Simulation summary

Cu2MnAl Heusler alloy in Fm-3m by rVV10 -> volume 13 Å³/atom [experiment: volume 13.17 Å³/atom (diffraction)]
Fe3Al in Fm-3m by r2SCAN -> volume 12 Å³/atom
vacancy-ordered double perovskite Cs2SnI6 by optB88-vdW -> volume 44 Å³/atom [experiment: volume 43.67 Å³/atom (293 K, diffraction)]
CrB-type PrNi by rVV10 -> volume 23 Å³/atom [experiment: volume 22.06 Å³/atom (diffraction)]
Ag2VI3O11 in Pbca by revPBE+D3 -> volume 14 Å³/atom
ZnAs2 in P21/c by optB86b-vdW -> volume 24 Å³/atom [experiment: volume 23.29 Å³/atom (diffraction)]
Co3Sn2S2 in R-3m by PBE+D3 -> volume 15 Å³/atom [experiment: volume 15.54 Å³/atom (diffraction)]
CsOH in Cmc2_1 by B3LYP -> volume 31 Å³/atom
rhombohedral Ni3S2 by PET-OMATPES (a learned potential that was trained on r2SCAN), at its own relaxed structure and not DFT's -> volume 13 Å³/atom [experiment: volume 13.50 Å³/atom (diffraction)]
C15 ZrCo2 in Fd-3m by optB86b-vdW -> volume 13 Å³/atom [experiment: volume 13.89 Å³/atom (diffraction)]
α-La2S3 by r2SCAN+D4 -> volume 25 Å³/atom [experiment: volume 25.78 Å³/atom (diffraction)]
zinc scandium sulfide ZnSc2S4 in Fd-3m by PBEsol -> volume 20 Å³/atom